Formula & Space group & Case & Theory & Result & experiment \\
\hline
Cu₂InSn & No. 123 & - & PBEsol & crystallographic density Dx 8.554 g/cm^3; average nearest-neighbor distance 2.839 angstrom; a 4.477 angstrom; c-axis length 3.493 angstrom; mean distance between the copper site and the 12 closest atoms 2.948 angstrom & - \\
NbPtSSe3 & P3m1 & - & PBE+D3(BJ) & crystallographic density Dx 7.539 g/cm^3; average nearest-neighbor distance 2.518 angstrom; a 3.565 angstrom; c-axis length 11.14 angstrom; mean distance between the niobium site and the 6 closest atoms 2.569 angstrom & - \\
K₂NaNb₃Se₉ & No. 156 & - & PBE & crystallographic density Dx 4.350 g/cm^3; average nearest-neighbor distance 2.628 angstrom; a 7.240 angstrom; c-axis length 9.171 angstrom; mean radius of the first coordination shell around the selenium site 2.401 angstrom & - \\
NbSiC₂ & No. 156 & - & PBEsol & crystallographic density Dx 4.957 g/cm^3; average nearest-neighbor distance 1.958 angstrom; a 3.213 angstrom; c-axis length 16.30 angstrom; mean distance between the niobium site and the 4 closest atoms 2.056 angstrom & - \\
InNa₂AgO₂ & No. 107 & - & PBEsol & crystallographic density Dx 4.936 g/cm^3; average nearest-neighbor distance 2.119 angstrom; a 4.521 angstrom; c-axis length 9.895 angstrom; mean radius of the first coordination shell around the indium site 2.140 angstrom & - \\
wurtzite lithium chloride & - & - & PBE & crystallographic density Dx 1.683 g/cm^3; average nearest-neighbor distance 2.385 angstrom; a 3.924 angstrom; c-axis length 6.276 angstrom; mean distance between the chlorine site and the 4 closest atoms 2.387 angstrom & LiCl (P63mc): a = 3.852, c = 6.118 Å (film, 223 K, powder X-ray diffraction); LiCl (rock-salt, Fm-3m): density = 2.068 g/cm³ (298 K) \\
Pt₃Al₃BC & No. 38 & - & PBE & crystallographic density Dx 9.507 g/cm^3; average nearest-neighbor distance 2.214 angstrom; a 3.099 angstrom; unit-cell parameter b 7.059 angstrom; c-axis length 11.00 angstrom; mean radius of the first coordination shell around the aluminum site 2.802 angstrom & - \\
Fe₂PtNi & No. 47 & - & r2SCAN & crystallographic density Dx 12.02 g/cm^3; average nearest-neighbor distance 2.512 angstrom; a 2.662 angstrom; unit-cell parameter b 3.627 angstrom; c-axis length 5.230 angstrom; mean distance between the iron site and the 12 closest atoms 2.615 angstrom & - \\
Cu₂GaInO₄ & No. 164 & - & PBEsol & crystallographic density Dx 6.338 g/cm^3; average nearest-neighbor distance 1.899 angstrom; a 3.138 angstrom; c-axis length 11.54 angstrom; mean distance between the indium site and the 6 closest atoms 2.146 angstrom & - \\
BaPbIrO4 & I4mm & - & PBEsol & crystallographic density Dx 9.853 g/cm^3; average nearest-neighbor distance 2.155 angstrom; a 3.951 angstrom; c-axis length 12.97 angstrom; mean distance between the lead site and the 9 closest atoms 2.683 angstrom & - \\
SrSnO₂S & No. 123 & - & PBEsol & crystallographic density Dx 5.281 g/cm^3; average nearest-neighbor distance 2.318 angstrom; a 4.112 angstrom; c-axis length 5.030 angstrom; mean distance between the strontium site and the 12 closest atoms 3.135 angstrom & - \\
Pb2FeNbO6 & P4/mmm & +1.5% biaxial strain in the (100) plane & PBEsol & crystallographic density Dx 8.675 g/cm^3; average nearest-neighbor distance 2.106 angstrom; distance from oxygen to the closest atom in its first coordination shell 1.959 angstrom; lattice strain Δd/d0 of the (100) planes -0.909 % & unstrained PbNb0.5Fe0.5O3 (alloy, rhombohedral perovskite, R3m): density = 8.47 g/cm³ (ceramic, 298 K, X-ray density, X-ray diffraction) \\
BaBiS₂F & No. 129 & - & PBE+D3(BJ) & crystallographic density Dx 5.820 g/cm^3; average nearest-neighbor distance 2.635 angstrom; a 4.138 angstrom; c-axis length 14.31 angstrom; mean distance between the barium site and the 4 closest atoms 2.633 angstrom & - \\
Sc₅Al₃N₈ & No. 187 & P-6m2 ordered phase, 25% dissimilar pairs & r2SCAN & crystallographic density Dx 3.561 g/cm^3; average nearest-neighbor distance 2.025 angstrom; a 3.615 angstrom; c-axis length 17.21 angstrom & - \\
Pb₃HfTi₂O₉ & No. 99 & - & PBE & crystallographic density Dx 8.048 g/cm^3; average nearest-neighbor distance 2.034 angstrom; a 3.916 angstrom; mean distance between the hafnium site and the 5 closest atoms 2.034 angstrom & - \\
Sc2GaAlS6 & R3 & - & PBE & crystallographic density Dx 3.159 g/cm^3; average nearest-neighbor distance 2.418 angstrom; a 6.361 angstrom; c-axis length 17.05 angstrom; mean distance between the sulfur site and the 4 closest atoms 2.543 angstrom & - \\